Mg5Sc4 (I4/mmm, no. 139), (110) facet, 13.3 Å film by DFT-r2SCAN → work function Φ 3.30 eV
ordered Ge0.3125Si0.6875 (Cm, no. 8), V(Ge)^{0} (site 4 of 5), 32-atom cell, Ge-rich by DFT-PBEsol (remark: doubtful: a label or description may not fit the structure that was computed) → formation enthalpy 2.70 eV
Ru5Ir (P-62m, no. 189), (10-10) facet, 12.1 Å film by SCAN+rVV10 → work function Φ 4.50 eV
Ga5Al3N5P3 (P3m1, no. 156), Si(Ga) (site 4 of 5), 1 in 15 by DFT-PBEsol → electronic density of states near the Fermi level (within about 0.4 eV) 0.121 states/eV per atom
marrite (AgPbAsS3), (001) facet, 7.3 Å film by DFT-HSE06 → specific surface energy 0.21 J m-2
Ti4AlAsN2 (P-6m2), neutral Al interstitial, 32-atom cell, from the pure elements by SG4 (remark: doubtful: it includes the strain energy of another functional's geometry) → formation enthalpy 1.95 eV
WMo2S5Te (P3m1, no. 156), As(Te), 1 in 7 by DFT-r2SCAN (remark: doubtful: it includes the strain energy of another functional's geometry) → substitutional energy 0.14 eV
Ta2W3Mo2 (C2/m, no. 12), Mo(Ta)^{0}, 28-atom cell by DFT-r2SCAN → electronic density of states near the Fermi level (within about 0.4 eV) 0.462 states/eV per atom
CdSb2 (P-3m1, no. 164), (0001) facet, 21.9 Å film by DFT (LDA) → electronic density of states near the Fermi level (within about 0.2 eV) 0.599 states/eV per atom
CSi7 (P-4m2, no. 115), V(Si)^{0} (site 1 of 4), 32-atom cell by optB88-vdW → electronic density of states near the Fermi level (within about 0.4 eV) 0.177 states/eV per atom
Ag4AlGa3S8 (C2) by PET-OMAD-S (machine-learned potential) → formation enthalpy -0.58 eV per atom
K2PdNiH6 (P-3m1, no. 164), K(i)^{0}, 30-atom cell, from the pure elements by DFT-r2SCAN → formation enthalpy 0.77 eV
Mo5Cr3N8 (Pmm2, no. 25), B(i)^{0}, 32-atom cell, from the pure elements by DFT-r2SCAN (remark: doubtful: the cells may be in different spin or electronic states, so their differences needn't come from the stated change) → formation enthalpy 2.55 eV
CaGeO3 (C2/c, no. 15) by DFT-HSE06 → cell parameter a 10.36 angstrom, unit cell dimension b 9.736 angstrom, unit-cell parameter c 5.479 angstrom, mass density 3.948 g/cm³, mean NN distance 1.844 angstrom, conventional unit-cell parameter β 101.9 degrees; vs experiment: CaGeO3 (perovskite, Pnma): density 5.17 g/cm³
CeHg (Pm-3m, no. 221), (110) facet, 8.0 Å film by DFT (LDA) → magnetization M 0.58 Bohr magnetons per atom
ScZrZn2 (P4/mmm, no. 123), (110) facet, 11.5 Å film by BLYP → work function Φ 2.72 eV
Li6Be3Si2Ge (Imm2, no. 44) by DFT-PBEsol → shear sound speed (polycrystalline) 5.166 km s⁻¹, Debye temperature ΘD from the average sound velocity 738.5 K
Mn4AuC2As (P-6m2, no. 187), V(C)^{0}, 32-atom cell, from the pure elements by SevenNet-0 (machine-learned potential) → formation enthalpy 0.50 eV
CoNi2B (Cmcm) by DFT-PBEsol → magnetization M 0.33 Bohr magnetons per atom
Hf3Ti2N5 (I4/mmm) by DFT-PBEsol → electronic density of states near the Fermi level (within about 0.4 eV) 0.386 states/eV per atom
W3MoGeSi7 (Imm2), neutral W-on-Si antisite (site 1 of 5), 36-atom cell by DFT-r2SCAN → average outward displacement of the defect's nearest neighbors 0.026 angstrom, largest atomic shift in the host crystal 0.039 angstrom
Fe3S4 (P63/m) by DFT-PBEsol → magnetization M 0.53 Bohr magnetons per atom; vs experiment: Fe3S4 (Fd-3m): net moment 0.534 μB/atom (at 5 K, from the saturation magnetisation, on a powder of microcrystals)
Y3RhIn2Al3 (P-62m), (10-10) surface, 6.2 Å film by MGGAC → theoretical E_gap 0.00 eV
ordered ZnSn0.25Ge0.25Si0.5As2 (P1, no. 1) by MS1 (remark: doubtful: it includes the strain energy of another functional's geometry) → formation enthalpy -0.12 eV per atom
cubic pyrochlore Ca2Nb2O7, Pt(Nb), 1 in 8 by DFT-r2SCAN → net spin magnetic moment per cell 1 μ_B, largest atomic spin magnetic moment 0.183 μ_B
WRu5Si4 (P4/mmm), neutral Ru-on-W antisite, 40-atom cell, from the pure elements by optPBE-vdW (remark: doubtful: it includes the strain energy of another functional's geometry) → formation enthalpy -0.09 eV
MgYZn (P-62m, no. 189) by DFT-r2SCAN → cell parameter a 7.516 angstrom, unit-cell parameter c 4.155 angstrom, mass density 4.377 g/cm³, mean NN distance 2.902 angstrom, average nearest-neighbor distance around Mg (CN = 12) 3.163 angstrom
In5As2Sb3 (Cm), (010) surface, 4.5 Å film by EV93 → theoretical minimum direct band gap 1.662 eV; vs experiment: bulk InAs0.4Sb0.6 (alloy, F-43m): optical gap 0.1 eV (298 K, approximate composition of gap minimum; may be raised by Moss-Burstein shift, optical absorption)
NaLiTaNbTe4 (C2/m) by PET-MAD-S 1.6 (machine-learned potential) → Hill shear modulus 31.97 GPa, aggregate Young's modulus Y (VRH) 79.02 GPa, highest zone-center phonon frequency of the computed cell 259.4 cm⁻¹, ΔE_mix vs. P-3m1 NaLiNb2Te4 and P-3m1 NaLiTa2Te4 1.655 meV/atom, νH 0.236, polycrystalline longitudinal sound velocity 3.635 km s⁻¹
CuWO4 (P21/c, no. 14), (001) facet, 10.5 Å film by MACE-MPA-0 (machine-learned potential) (remark: not the ground state) → specific surface energy 0.51 J m-2
Hf5Pd3 (P4/mmm, no. 123) by DFT-PBEsol → lowest ω_opt(Γ) (< 0 if imaginary) 44.67 cm⁻¹
delafossite CuGaO2 (R-3m, no. 166), Bi(Ga), 25% Bi by DFT-HSE06 → cell parameter a 3.173 angstrom, unit-cell parameter c 17.10 angstrom, average distance from the impurity site to the 6 nearest atoms 2.291 angstrom, relative change in volume per atom 13.17 %